Computed values

1. MnP-type nickel monosilicide: PBEsol formation energy -0.59 eV/atom [experiment: formation enthalpy -86.3 kJ/mol]
2. NaScZn4N4 [P2/m], (100) facet, 11.5 Å thick film: PBEsol surface energy 0.77 J/m2
3. CoPt3Si4 [Pm], neutral Si vacancy (next to 1 Co and 5 Pt), 32-atom cell, from the pure elements: SevenNet-0 (machine-learned potential) formation energy 1.14 eV
4. AuAg [R-3m], (10-10) surface, 6.8 Å film: PBEsol (remark: doubtful: it includes the strain energy of another functional's geometry) surface energy 1.14 J/m2
5. CdZn2Se3 [P3m1], (11-20) facet, 6.1 Å thick film: LDA mean distance to the nearest neighbour 2.399 Å, distance between the film's outermost nuclei 4.641 Å, shortest distance between two atoms 2.348 Å
6. argutite (germanium(IV) oxide), (100) facet, 8.9 Å thick film: PBE+D3(BJ) ionization potential 8.36 eV
7. Nb3Mo4 [C2/m]: PBEsol volume 16.1 Å³/atom
8. Co3Ag [I4/mmm], (100) facet, 3.7 Å thick film: PBE density of states within about 0.2 eV of the Fermi level 1.117 states/eV per atom, spin polarisation near the Fermi level -65.17 %, largest spin moment on one atom 1.819 μB
9. InGa2As3 [Imm2], (100) facet, 6.1 Å thick film: PBE computed smallest direct gap 0.901 eV
10. alpha-elemental iron, (111) facet, 8.2 Å thick film: EAM (force field) surface energy 2.00 J/m2 [experiment: Fe (Im-3m): mean surface energy 2 J/m² (rounded value)]
11. Zn2In2S5 [P63mc], sheet, 1-layer-thick film: PBE+D3(BJ) mean distance to the nearest neighbour 2.391 Å, height between the outermost atoms 12.67 Å, lattice constant a 3.858 Å
12. Pt3SeS5 [R3], sheet, 1-layer-thick film: PBE+D3(BJ) computed smallest direct gap 1.817 eV
13. BaPbO3 [Imma]: HSE06 computed band gap 0.59 eV
14. GeSc2Se2Te2 [Imm2]: PBEsol lattice constant a 5.595 Å, lattice constant b 5.690 Å, lattice constant c 11.12 Å, density 5.399 g/cm³, mean distance to the nearest neighbour 2.694 Å, shortest distance between two atoms 2.606 Å
15. cuprite (red copper oxide), neutral copper vacancy (V(Cu)), 24-atom supercell: r2SCAN mean outward shift of the defect site's first shell of neighbours -0.113 Å, largest shift of a host atom 0.113 Å
16. Co3Cu2 [Immm], (001) surface, 12.1 Å film: LDA work function 4.58 eV
17. Sc2TiSiO7 [Cm], (010) facet, 8.7 Å thick film: r2SCAN surface energy 1.38 J/m2
18. In2GeSiO7 [Cm], neutral silicon-on-indium antisite (Si(In)), supercell size: 33 atoms, reference: pure elements: PBEsol formation energy -0.81 eV
19. CoCu2 [I4/mmm]: WC magnetic moment 0.52 μB/atom
20. 3R-moly disulfide: rev-vdW-DF2 volume 17.8 Å³/atom [experiment: volume 17.68 Å³/atom (diffraction)]
21. InGaAl2N4 [Cm], (010) facet, 6.5 Å thick film: PBEsol computed smallest direct gap 1.614 eV
22. Ni2CuAg3 [Amm2]: r2SCAN+rVV10 (remark: doubtful) density of states within about 0.4 eV of the Fermi level 0.712 states/eV per atom
23. WMoS2Se2 [Cm]: LDA computed band gap 0.78 eV [experiment: WMoS2Se2 (alloy, P63/mmc): optical gap 1.74 eV (nanostructure, UV-Vis absorbance)]
24. HfTaCN [P1]: r2SCAN+SOC density of states within about 0.4 eV of the Fermi level 0.235 states/eV per atom